Simulation summary

At the HSE06 level, Zn_{Cd}× in a sheet of CdZn2Se3 (36-atom simulation cell) shows a calculated widest gap near the Fermi level of 3.158 eV and a calculated gap between filled and empty levels of 3.158 eV. According to r2SCAN+D3(BJ)-ATM, In_{Al}× (site 2 of 2) in ScInAl2N4 [Pmm2] (32-atom simulation cell) has a calculated widest gap near the Fermi level of 2.338 eV and a calculated gap between filled and empty levels of 2.338 eV. At the r2SCAN+rVV10 level, N_{O} (site 4 of 4) in Na4CoO4 [P-1] (substitution level 1/16) (remark: not the ground state) shows a calculated widest gap near the Fermi level of 0.854 eV and a calculated gap between filled and empty levels of 0.854 eV. According to evGW0@r2SCAN, Hf_{Ba} in Ba2LaTaO6 [R-3] (25% Hf-doped) has a calculated widest gap near the Fermi level of 3.374 eV and a calculated gap between filled and empty levels of 1.448 eV. According to r2SCAN, Pb substituting for In (site 2 of 7) in In7P6As [R3m] (1 in 21) (remark: doubtful) has a calculated widest gap near the Fermi level of 0.255 eV. At the HSE06 level, Se substituting for O (site 1 of 2) in Ni2InTaO6 [R3] (1 in 24) shows a calculated widest gap near the Fermi level of 3.453 eV, a calculated gap between filled and empty levels of 3.453 eV, a net spin moment of the cell of 0.000 μB and a largest spin moment on one atom of 1.736 μB. According to HISS, Ga4P3Sb [I-42m] has a calculated widest gap near the Fermi level of 1.942 eV and a calculated gap between filled and empty levels of 1.942 eV. At the HSE06 level, Te_{Nb} in tetragonal YNbO4 [I41/a] (substitution level 1/10) shows a calculated widest gap near the Fermi level of 2.368 eV, a calculated gap between filled and empty levels of 1.655 eV, a net spin moment of the cell of 1 μB and a largest spin moment on one atom of 0.169 μB. In the lab, YNbO4 (C2/c) shows an optical gap of 4.4 eV (at an unstated temperature, from Tauc plots of transmittance, on a single crystal). According to v2-sregTM, Si_{P} (site 2 of 2) in Zn2Sn2P3As [C2] (16.7% Si-doped) has a calculated widest gap near the Fermi level of 0.421 eV and a calculated gap between filled and empty levels of 0.000 eV. According to HSE06, Na2GeO3 [Cm] has a calculated widest gap near the Fermi level of 4.914 eV and a calculated gap between filled and empty levels of 4.914 eV. According to HSE06, Sb substituting for Se (site 7 of 7) in Cd4Zn4Se7Te [P3m1] (4.76% Sb) has a calculated widest gap near the Fermi level of 0.725 eV, a calculated gap between filled and empty levels of 0.000 eV and a largest spin moment on one atom of 0.151 μB. At the HISS level, In_{Ga} (site 2 of 2) in Ga5Al3As8 [P-4m2] (substitution level 1/20) shows a calculated widest gap near the Fermi level of 2.177 eV and a calculated gap between filled and empty levels of 2.177 eV.